First-principles data

TbCuGe (space group P63mc) / GGA-PBEsol / volume 18.4 Å³/atom
monoclinic Hg2Zn2S3Se (space group Cm, monoclinic) / vdW-DF-cx / volume 23.6 Å³/atom
BaGaAl (space group P-6m2) / MACE-MPA-0 (machine-learned potential) / volume 29.6 Å³/atom
monoclinic Lu2Si2O7 (space group P21/c, monoclinic) / r²SCAN+rVV10 / volume 12.3 Å³/atom [experimental value: Lu2Si2O7 (C2/m): volume 12.51 Å³/atom (293 K, diffraction)]
MgCd3Zn2Se6 (space group Cm) / MACE-MPA-0 (machine-learned potential) / volume 27.5 Å³/atom
orthorhombic ScZr2Bi (space group Cmcm, orthorhombic) / GGA-PBEsol / volume 23.5 Å³/atom
tetragonal Hf2MoSi2 (space group P4/mbm, tetragonal) / MACE-MPA-0 (machine-learned potential) / volume 16.6 Å³/atom
tetragonal Rh4PtAl5 (space group P4/mmm, tetragonal) / GGA-PBEsol / volume 13.4 Å³/atom
Na3BrI2 (space group Immm) / GGA-PBEsol / volume 30.6 Å³/atom
tetragonal YAg2GaAl (space group P4/nmm, tetragonal) / PET-OMAD-S (machine-learned potential) / volume 19.1 Å³/atom
tetragonal Sc5ZrIn4 (space group P4/mmm, tetragonal) / GGA-PBEsol / volume 21.9 Å³/atom
clinopyroxene CoGeO3 / r²SCAN (remark: doubtful: the cell isn't fully relaxed) / volume 11.0 Å³/atom [experimental value: volume 11.11 Å³/atom (diffraction)]
rhombohedral CuBiS2 (space group R-3m, rhombohedral) / GGA-PBEsol / volume 26.7 Å³/atom [experimental value: CuBiS2 (Pnma): volume 21.85 Å³/atom (diffraction)]
tetragonal Zr6Ru2Li3Zn (space group I4mm, tetragonal) / r²SCAN / volume 18.2 Å³/atom
cubic MgPdAuZn (space group F-43m, cubic) / GGA-PBEsol / volume 15.3 Å³/atom
tetragonal Fe2Co5Ni2Si (space group P4/mmm, tetragonal) / GGA-PBEsol / volume 10.5 Å³/atom
tetragonal Co2PdCuO (space group P4/mmm, tetragonal) / GGA-PBEsol / volume 11.4 Å³/atom
trigonal Cs2LiIrBr6 (space group P-3m1, trigonal) / HSE / volume 33.2 Å³/atom
rhombohedral CaPdZnGa (space group R3m, rhombohedral) / r²SCAN / volume 20.7 Å³/atom
monoclinic CdSrCa3O5 (space group Cm, monoclinic) / r²SCAN / volume 14.4 Å³/atom
orthorhombic SrLaCo (space group Cmcm, orthorhombic) / PET-OMat-S (machine-learned potential) / volume 34.1 Å³/atom
orthorhombic CaPtAl4 (space group Cmcm, orthorhombic) / r²SCAN / volume 18.7 Å³/atom
BaAu2SiSe4 (space group I222) / PET-OMAD-S (machine-learned potential) / volume 26.4 Å³/atom
triclinic SnTa2S6 (space group P-1, triclinic) / r²SCAN+D3(BJ) / volume 20.5 Å³/atom
monoclinic TaMo2Se3S3 (space group Cm, monoclinic) / r²SCAN+D3(BJ) / volume 19.7 Å³/atom
tetragonal Li4PtO4 (space group I4/m, tetragonal) / r²SCAN+rVV10 / volume 9.4 Å³/atom
triclinic BTeS (space group P-1, triclinic) / DFT-LDA / volume 23.7 Å³/atom
CaCuO2 (space group P4/mmm) / MACE-MPA-0 (machine-learned potential) / volume 12.1 Å³/atom
orthorhombic WIrCo2 (space group Cmcm, orthorhombic) / GGA-PBEsol / volume 12.3 Å³/atom
monoclinic ordered Hf0.5Ti0.5S2 (space group P21, monoclinic) / PET-OMat-S (machine-learned potential) / volume 19.3 Å³/atom
monoclinic Si4CSn3 (space group Cm, monoclinic) / PET-MAD-S 1.6 (machine-learned potential) / volume 22.5 Å³/atom
KAuCdS2 (space group P2/c) / PET-OMat-S (machine-learned potential) / volume 27.5 Å³/atom